In the lab, V3In (A15, Pm-3n) shows a band gap of 0 eV (a metal, no gap).
Q: What does HISS give for V3In (P6_3/mmc)?
A: The calculated band gap Eg is 0.00 eV.

Q: What does BEEF-vdW give for MgCuZn2O4 (I-42m) (pressure: 4 GPa)?
A: The mean atomic volume is 12.1 Å³/atom.

Task: estimate the PBEsol+SOC result for BaMg2LaNi (P4/mmm).
Answer: mean density of states in a window of roughly ±0.2 eV centred on EF 0.641 states/eV per atom

Q: What does PET-OMAD-S (machine-learned potential) give for In2AlAs3 (P-3m1)?
A: The formation enthalpy is -0.10 eV per atom.

Task: estimate the hybrid DFT (HSE06) result for Bi2AlS4I (C2/m) ((001) plane strained biaxially by +1%).
Answer: lowest photon energy hν with α ≥ 10 μm⁻¹ 2.979 eV, optical reflectivity at a wavelength of 589 nm 27.88 %, refractive index n (λ = 589 nm) 3.237, optical constant k at λ = 589 nm 0.004, refractive index n (λ = 193 nm) 1.265 and optical constant k at λ = 193 nm 1.688

Task: estimate the MS-B86bl result for RhCu (Pm-3m).
Answer: mean density of states in a window of roughly ±0.2 eV centred on EF 1.043 states/eV per atom, average Fermi velocity 3.764 10⁵ m/s, electron spin polarization in an energy window around EF -35.79 % and largest local magnetic moment (spin contribution) 0.829 Bohr magnetons

Task: estimate the PET-OMat-S (machine-learned potential) result for Au2AgCu2Zn2 (C2/m).
Answer: formation enthalpy -0.10 eV per atom

Task: estimate the DFT (r2SCAN) result for AuCl3 (P21/c).
Answer: calculated lowest direct bandgap 1.489 eV

Task: estimate the DFT (r2SCAN) result for InSb3Al4N8 (R3m).
Answer: mean atomic volume 14.3 Å³/atom

Q: What does DFT (PBEsol) give for YFeZn5 (P4/mmm) (remark: not the ground state)?
A: The total magnetic moment per atom is 0.00 μ_B/atom.

Q: What does r2SCAN+SOC give for La2Pd4Al3Si (P-4m2) (remark: doubtful)?
A: The mean density of states in a window of roughly ±0.2 eV centred on EF is 0.577 states/eV per atom.

Q: What does PBEsol+DMFT give for Co2Pt2Cu3 (C2/m) ((001) plane strained biaxially by -0.75%)?
A: The maximum PM-phase persistent d-shell moment is 1.265 Bohr magnetons, the max. d-shell μ_inst is 1.742 Bohr magnetons and the quasi-particle mass in units of the bare band mass is 3.206.

Q: What does MACE-MPA-0 (machine-learned potential) give for Ga3AlAsBi3 (Pmm2) (remark: without LO-TO splitting)?
A: The highest optical phonon frequency at Γ is 274 1/cm.

Q: What does DFT (r2SCAN) give for ThRhAs (F-43m)?
A: The mean atomic volume is 22.8 Å³/atom.

Task: estimate the PET-OMat-S (machine-learned potential) result for TaZr2TiN2 (Amm2).
Answer: formation enthalpy -1.20 eV per atom

Q: What does DFT (r2SCAN) give for cubic SrVO3 (Pm-3m) (shear strain of +4.5% between the [110] and [001] directions)?
A: The average nearest-neighbor distance is 2.071 angstrom, the distance from strontium to the closest atom in its first coordination shell is 2.673 angstrom and the longest center-to-vertex distance in the Sr coordination polyhedron is 2.759 angstrom.

Q: What does DFT (r2SCAN) give for Pt2AgNiSi4 (Pm) (-1.5% biaxial strain in the (001) plane)?
A: The cell length a is 5.429 angstrom, the unit-cell edge length b is 3.497 angstrom, the unit cell dimension c is 6.135 angstrom, the crystal density is 9.538 g/cm3, the average nearest-neighbor distance is 2.388 angstrom and the distance from nickel to the closest atom in its first coordination shell is 2.372 angstrom.

Q: What does SevenNet-l3i5 (machine-learned potential) give for CsCl-type CoSi (Pm-3m)?
A: The mean atomic volume is 10.8 Å³/atom.

Task: estimate the DFT (r2SCAN) result for CmSe2 (P4/nmm).
Answer: mean density of states in a window of roughly ±0.2 eV centred on EF 0.152 states/eV per atom, electron spin polarization in an energy window around EF 3.59 % and largest local magnetic moment (spin contribution) 6.543 Bohr magnetons

Task: estimate the DFT-LDA result for CsRbMgCrH6 (P3m1) (spins ferromagnetic).
Answer: total magnetic moment per atom 0.20 μ_B/atom

Q: What does DFT (PBEsol) give for CaY3Zn8 (R3m)?
A: The mean atomic volume is 18.4 Å³/atom.

Q: What does EV93 give for ScSb3Se6 (R-3m) (+1% (0001) biaxial strain, out-of-plane dimension fixed)?
A: The calculated band gap Eg is 0.22 eV.

Q: What does hybrid DFT (HSE06) give for C7H10O5 (P1) (remark: doubtful: it includes the strain energy of another functional's geometry)?
A: The formation enthalpy is -0.53 eV per atom.

In experiments on SiC (P3m1), the volume is 10.35 Å³/atom (diffraction).
Q: What does MEAM (force field) give for 21R-SiC (R3m)?
A: The mean atomic volume is 10.4 Å³/atom.

Task: estimate the r2SCAN+SOC result for SrTiH4 (R-3m) (pressure: 8 GPa).
Answer: mean atomic volume 9.7 Å³/atom

Experimentally, unstrained BaMoO4 (scheelite, I41/a) has an optical gap of 4.3 eV (powder, solid-state synthesis at 900 C, crystallite size 154 nm, UV-Vis absorption).
Task: estimate the TASK result for scheelite-type BaMoO4 ((001) plane strained biaxially by +1.5%).
Answer: calculated lowest direct bandgap 5.026 eV

Task: estimate the vdW-DF3-opt2 result for ordered Pb2MgSe2.5Te0.5 (P-3m1) (using the Pb4Cd2Se5Te cell parameters).
Answer: calculated band gap Eg 0.42 eV

In experiments on CuInS2 (chalcopyrite, I-42d), the refractive index is 2.6.
Task: estimate the r2SCAN0 result for CuAu-ordered CuInS2 (P-4m2).
Answer: optical reflectivity at a wavelength of 589 nm 23.18 %, refractive index n (λ = 589 nm) 2.856, optical constant k at λ = 589 nm 0.037, refractive index n (λ = 193 nm) 2.951 and optical constant k at λ = 193 nm 1.329

Measurements on unstrained FeB (Pnma) find a volume of 8.23 Å³/atom (300 K, diffraction).
Q: What does HSE12s give for FeB (P-6m2) (uniaxial [1-100] strain of +1.5%)?
A: The mean atomic volume is 7.8 Å³/atom.

Q: What does hybrid DFT (HSE06) give for ordered Hg0.5Zn0.5S0.75Te0.25 (R3m) ((11-20) plane strained biaxially by -0.5%)?
A: The calculated band gap Eg is 0.00 eV.

Task: estimate the WC result for ordered Hg0.75Zn0.25Te (Pc).
Answer: formation enthalpy -0.17 eV per atom

Task: estimate the DFT (r2SCAN) result for Ti2NbVO8 (Pmmm).
Answer: calculated band gap Eg 0.00 eV